DFT results

When CaCd(CO3)2 in R-3 is calculated with HSE06 hybrid DFT, the calculated band gap is 5.5 eV.

We ran r2SCAN meta-GGA on Ba2Ga3Ge in P3m1 and found that its calculated band gap is 0.0 eV.

We ran TASK on AgIn(SeO4)2 in C2/m and found that its calculated band gap is 2.2 eV.

When Ba8Zr3Sb4O24 in Pm-3m is calculated with r2SCAN meta-GGA, the calculated band gap is 3.6 eV.

When TiCo4Ga3 in I4/mmm is calculated with r2SCAN meta-GGA, the calculated band gap is 0.0 eV.

We ran r2SCAN meta-GGA on CdBe2Te3 in Cc and found that its calculated band gap is 2.4 eV.

We ran r2SCAN meta-GGA on Ca5Hg3 in I4/mcm and found that its calculated band gap is 0.0 eV.

When Zr6ZnTl in Pm-3 is calculated with r2SCAN meta-GGA, the calculated band gap is 0.0 eV.

When ordered AlSb0.5As0.5 in I-42d is calculated with r²SCAN+rVV10, the calculated band gap is 1.5 eV.

We ran TASK on wurtzite carborundum and found that its calculated band gap is 3.1 eV. Experiment gives SiC (P63mc) a band gap of 3.33 eV (optical).

We ran r2SCAN meta-GGA on ordered Mn3Ge0.5Si0.5 in P4/mmm and found that its calculated band gap is 0.0 eV.

We ran HSE06 hybrid DFT on La2O2Te in I4/mmm and found that its calculated band gap is 2.8 eV.